DFT (r2SCAN) run on La2WO6 (Pmn21), at 300 K finished: lattice contribution to the thermal conductivity = 1.5 W/m-K, phonon thermal conductivity of the isotopically pure crystal = 1.5 W/m-K, lattice thermal conductivity at a grain size of 100 nm = 1.2 W/m-K, lattice component of thermal diffusivity = 0.69 mm²/s, CV per unit volume = 2.17 MJ/(m³ K), specific-heat-weighted anharmonic phonon linewidth in percent of frequency = 3.8
DFT (r2SCAN) run on cubic Ir2MgTi (No. 225), at 300 K finished: lattice contribution to the thermal conductivity = 36 W/m-K, phonon thermal conductivity of the isotopically pure crystal = 36 W/m-K, lattice thermal conductivity at a grain size of 100 nm = 16 W/m-K, lattice component of thermal diffusivity = 14 mm²/s, CV per unit volume = 2.57 MJ/(m³ K), specific-heat-weighted anharmonic phonon linewidth in percent of frequency = 0.44
DFT (r2SCAN) run on rhombohedral gadolinium oxide (No. 167), at 300 K finished: lattice contribution to the thermal conductivity = 9.7 W/m-K, phonon thermal conductivity of the isotopically pure crystal = 9.8 W/m-K, lattice thermal conductivity at a grain size of 100 nm = 5.3 W/m-K, lattice component of thermal diffusivity = 4.3 mm²/s, CV per unit volume = 2.28 MJ/(m³ K), specific-heat-weighted anharmonic phonon linewidth in percent of frequency = 2.1; vs experiment: Gd2O3 (Ia-3): thermal conductivity = 0.1 W/(cm K)
r²SCAN+rVV10 run on α-beryllium chloride (No. 72), at 300 K finished: lattice thermal conductivity (κl) along [100] = 0.94 W/m-K, lattice contribution to the b-axis thermal conductivity = 0.83 W/m-K, lattice thermal conductivity along the c axis = 13 W/m-K
DFT (r2SCAN) run on rhombohedral O6RuY3 (No. 148), at 600 K finished: lattice thermal conductivity (κl) along [100] = 4.2 W/m-K, lattice contribution to the b-axis thermal conductivity = 4.2 W/m-K, lattice thermal conductivity along the c axis = 3.1 W/m-K
r²SCAN+U run on Ag2NiMnO4 (P2/m), at 300 K finished: lattice thermal conductivity (κl) along [100] = 16 W/m-K, lattice contribution to the b-axis thermal conductivity = 24 W/m-K, lattice thermal conductivity along the c axis = 26 W/m-K
DFT (r2SCAN) run on orthorhombic K2PtS2 (No. 71), at 300 K finished: lattice contribution to the thermal conductivity = 3.9 W/m-K, phonon thermal conductivity of the isotopically pure crystal = 3.9 W/m-K, lattice thermal conductivity at a grain size of 100 nm = 2.9 W/m-K, lattice component of thermal diffusivity = 2.4 mm²/s, CV per unit volume = 1.60 MJ/(m³ K), specific-heat-weighted anharmonic phonon linewidth in percent of frequency = 2.0
DFT (r2SCAN) run on orthorhombic CaO6Pt3 (No. 65), at 600 K finished: lattice contribution to the thermal conductivity = 19 W/m-K, phonon thermal conductivity of the isotopically pure crystal = 19 W/m-K, lattice thermal conductivity at a grain size of 100 nm = 11 W/m-K, lattice component of thermal diffusivity = 5.8 mm²/s, CV per unit volume = 3.20 MJ/(m³ K), specific-heat-weighted anharmonic phonon linewidth in percent of frequency = 1.3
DFT (r2SCAN) run on B1 zirconium carbide, at 600 K (remark: metallic, and in good metals electrons carry most of the heat; by r2SCAN, their part is 40 W/(m K) at 300 K; the lattice part leaves out scattering by electrons, so may be too high) finished: lattice contribution to the thermal conductivity = 29 W/m-K, phonon thermal conductivity of the isotopically pure crystal = 33 W/m-K, lattice thermal conductivity at a grain size of 100 nm = 21 W/m-K, lattice component of thermal diffusivity = 9.9 mm²/s, CV per unit volume = 2.93 MJ/(m³ K), specific-heat-weighted anharmonic phonon linewidth in percent of frequency = 1.2
DFT (r2SCAN) run on tetragonal Ca3Ga2O12SiSn2 (No. 142), at 600 K finished: lattice contribution to the thermal conductivity = 3.3 W/m-K, phonon thermal conductivity of the isotopically pure crystal = 3.3 W/m-K, lattice thermal conductivity at a grain size of 100 nm = 2.6 W/m-K, lattice component of thermal diffusivity = 1.1 mm²/s, CV per unit volume = 3.12 MJ/(m³ K), specific-heat-weighted anharmonic phonon linewidth in percent of frequency = 2.8
r²SCAN+U run on rhombohedral CuIrNi2O6 (No. 146), at 300 K (remark: metallic, and in good metals electrons carry most of the heat; the lattice part leaves out scattering by electrons, so may be too high) finished: lattice contribution to the thermal conductivity = 9.2 W/m-K, phonon thermal conductivity of the isotopically pure crystal = 9.3 W/m-K, lattice thermal conductivity at a grain size of 100 nm = 5.6 W/m-K, lattice component of thermal diffusivity = 2.9 mm²/s, CV per unit volume = 3.21 MJ/(m³ K), specific-heat-weighted anharmonic phonon linewidth in percent of frequency = 1.6
r²SCAN+rVV10 run on FeIn2Se4 (I-42m), at 600 K finished: lattice thermal conductivity (κl) along [100] = 2.4 W/m-K, lattice contribution to the b-axis thermal conductivity = 2.4 W/m-K, lattice thermal conductivity along the c axis = 2.4 W/m-K
DFT (r2SCAN) run on delafossite CuO2Y (No. 166), at 600 K finished: lattice thermal conductivity (κl) along [100] = 7.6 W/m-K, lattice contribution to the b-axis thermal conductivity = 7.6 W/m-K, lattice thermal conductivity along the c axis = 11 W/m-K
r²SCAN+U run on orthorhombic FeMg2O4 (No. 65), at 600 K finished: lattice thermal conductivity (κl) along [100] = 7.2 W/m-K, lattice contribution to the b-axis thermal conductivity = 6.9 W/m-K, lattice thermal conductivity along the c axis = 18 W/m-K
DFT (r2SCAN) run on tetragonal MgP (No. 136), at 600 K finished: lattice contribution to the thermal conductivity = 6.0 W/m-K, phonon thermal conductivity of the isotopically pure crystal = 6.1 W/m-K, lattice thermal conductivity at a grain size of 100 nm = 4.1 W/m-K, lattice component of thermal diffusivity = 3.4 mm²/s, CV per unit volume = 1.77 MJ/(m³ K), specific-heat-weighted anharmonic phonon linewidth in percent of frequency = 2.2
r²SCAN+rVV10 run on monoclinic Al2Ba3S6 (No. 15), at 300 K finished: lattice thermal conductivity (κl) along [100] = 1.3 W/m-K, lattice contribution to the b-axis thermal conductivity = 0.73 W/m-K, lattice thermal conductivity along the c axis = 1.1 W/m-K
DFT (r2SCAN) run on orthorhombic CrInS4Zn (No. 74), at 300 K finished: lattice thermal conductivity (κl) along [100] = 9.1 W/m-K, lattice contribution to the b-axis thermal conductivity = 7.4 W/m-K, lattice thermal conductivity along the c axis = 8.0 W/m-K
DFT (r2SCAN) run on pyrite-type platinum pernitride, at 300 K finished: lattice contribution to the thermal conductivity = 280 W/m-K, phonon thermal conductivity of the isotopically pure crystal = 300 W/m-K, lattice thermal conductivity at a grain size of 100 nm = 52 W/m-K, lattice component of thermal diffusivity = 110 mm²/s, CV per unit volume = 2.62 MJ/(m³ K), specific-heat-weighted anharmonic phonon linewidth in percent of frequency = 0.21
DFT (r2SCAN) run on CaPt(BO3)2 (R-3), at 600 K finished: lattice thermal conductivity (κl) along [100] = 8.7 W/m-K, lattice contribution to the b-axis thermal conductivity = 8.7 W/m-K, lattice thermal conductivity along the c axis = 3.6 W/m-K
r²SCAN+rVV10 run on orthorhombic AsBiSr2Zn (No. 36), at 600 K finished: lattice contribution to the thermal conductivity = 0.75 W/m-K, phonon thermal conductivity of the isotopically pure crystal = 0.75 W/m-K, lattice thermal conductivity at a grain size of 100 nm = 0.63 W/m-K, lattice component of thermal diffusivity = 0.55 mm²/s, CV per unit volume = 1.35 MJ/(m³ K), specific-heat-weighted anharmonic phonon linewidth in percent of frequency = 4.4
DFT (r2SCAN) run on monoclinic Al7N8Y (No. 8), at 300 K finished: lattice thermal conductivity (κl) along [100] = 40 W/m-K, lattice contribution to the b-axis thermal conductivity = 43 W/m-K, lattice thermal conductivity along the c axis = 41 W/m-K
DFT (r2SCAN) run on tetragonal Al4Ba3F4O16Sr9 (No. 89), at 600 K finished: lattice contribution to the thermal conductivity = 1.3 W/m-K, phonon thermal conductivity of the isotopically pure crystal = 1.3 W/m-K, lattice thermal conductivity at a grain size of 100 nm = 1.2 W/m-K, lattice component of thermal diffusivity = 0.47 mm²/s, CV per unit volume = 2.67 MJ/(m³ K), specific-heat-weighted anharmonic phonon linewidth in percent of frequency = 7.1
DFT (r2SCAN) run on monoclinic Ge2MgO6Zn (No. 15), at 300 K finished: lattice contribution to the thermal conductivity = 5.5 W/m-K, phonon thermal conductivity of the isotopically pure crystal = 5.6 W/m-K, lattice thermal conductivity at a grain size of 100 nm = 3.7 W/m-K, lattice component of thermal diffusivity = 2.0 mm²/s, CV per unit volume = 2.73 MJ/(m³ K), specific-heat-weighted anharmonic phonon linewidth in percent of frequency = 1.8
DFT (r2SCAN) run on rhombohedral InO6SbZn2 (No. 146), at 300 K finished: lattice thermal conductivity (κl) along [100] = 5.3 W/m-K, lattice contribution to the b-axis thermal conductivity = 5.3 W/m-K, lattice thermal conductivity along the c axis = 5.2 W/m-K
DFT (r2SCAN) run on Ba3LaRuIrO9 (P63mc), at 300 K finished: lattice contribution to the thermal conductivity = 1.0 W/m-K, phonon thermal conductivity of the isotopically pure crystal = 1.0 W/m-K, lattice thermal conductivity at a grain size of 100 nm = 0.96 W/m-K, lattice component of thermal diffusivity = 0.45 mm²/s, CV per unit volume = 2.24 MJ/(m³ K), specific-heat-weighted anharmonic phonon linewidth in percent of frequency = 4.3
r²SCAN+U run on MgFeRhO4 (P4122), at 300 K finished: lattice contribution to the thermal conductivity = 25 W/m-K, phonon thermal conductivity of the isotopically pure crystal = 25 W/m-K, lattice thermal conductivity at a grain size of 100 nm = 9.7 W/m-K, lattice component of thermal diffusivity = 8.7 mm²/s, CV per unit volume = 2.82 MJ/(m³ K), specific-heat-weighted anharmonic phonon linewidth in percent of frequency = 1.0
DFT (r2SCAN) run on trigonal O6Pd2Zr (No. 162), at 600 K finished: lattice thermal conductivity (κl) along [100] = 12 W/m-K, lattice contribution to the b-axis thermal conductivity = 12 W/m-K, lattice thermal conductivity along the c axis = 8.1 W/m-K
DFT (r2SCAN) run on hexagonal La2O9Si3 (No. 176), at 600 K finished: lattice contribution to the thermal conductivity = 1.7 W/m-K, phonon thermal conductivity of the isotopically pure crystal = 1.7 W/m-K, lattice thermal conductivity at a grain size of 100 nm = 1.6 W/m-K, lattice component of thermal diffusivity = 0.69 mm²/s, CV per unit volume = 2.51 MJ/(m³ K), specific-heat-weighted anharmonic phonon linewidth in percent of frequency = 4.4
r²SCAN+rVV10 run on orthorhombic BaCaCdSb2 (No. 36), at 300 K finished: lattice contribution to the thermal conductivity = 1.7 W/m-K, phonon thermal conductivity of the isotopically pure crystal = 1.7 W/m-K, lattice thermal conductivity at a grain size of 100 nm = 1.2 W/m-K, lattice component of thermal diffusivity = 1.4 mm²/s, CV per unit volume = 1.23 MJ/(m³ K), specific-heat-weighted anharmonic phonon linewidth in percent of frequency = 1.6
DFT (r2SCAN) run on cadmium germanium phosphide chalcopyrite, at 300 K finished: lattice contribution to the thermal conductivity = 14 W/m-K, phonon thermal conductivity of the isotopically pure crystal = 15 W/m-K, lattice thermal conductivity at a grain size of 100 nm = 4.6 W/m-K, lattice component of thermal diffusivity = 8.6 mm²/s, CV per unit volume = 1.65 MJ/(m³ K), specific-heat-weighted anharmonic phonon linewidth in percent of frequency = 0.68; vs experiment: thermal conductivity = 11 W/(m K) (300 K)
r²SCAN+rVV10 run on HfS2 (R-3m), at 300 K finished: lattice thermal conductivity (κl) along [100] = 18 W/m-K, lattice contribution to the b-axis thermal conductivity = 18 W/m-K, lattice thermal conductivity along the c axis = 2.4 W/m-K
DFT (r2SCAN) run on monoclinic Ca2HfO6Ti (No. 14), at 600 K finished: lattice contribution to the thermal conductivity = 2.4 W/m-K, phonon thermal conductivity of the isotopically pure crystal = 2.4 W/m-K, lattice thermal conductivity at a grain size of 100 nm = 2.2 W/m-K, lattice component of thermal diffusivity = 0.74 mm²/s, CV per unit volume = 3.25 MJ/(m³ K), specific-heat-weighted anharmonic phonon linewidth in percent of frequency = 6.2